Q: What does DFT-r2SCAN give for orthorhombic CaMgInSn (space group Pmmm, No. 47)?
A: The volume is 25 Å³/atom.

Task: estimate the DFT-r2SCAN result for orthorhombic Ba$_2$MgAg$_3$ (space group Fmmm, No. 69).
Answer: volume 31 Å³/atom

Task: estimate the DFT-r2SCAN result for tetragonal RbLiZnSe$_2$ (space group I$\bar{4}$m2, No. 119).
Answer: volume 24 Å³/atom

Task: estimate the r2SCAN+U result for monoclinic Ba$_5$Co$_5$O$_{13}$Cl (space group C2/m, No. 12).
Answer: volume 14 Å³/atom
Experimentally, Ba5Co5O13Cl (P63/mmc) has a volume of 14.09 Å³/atom (diffraction).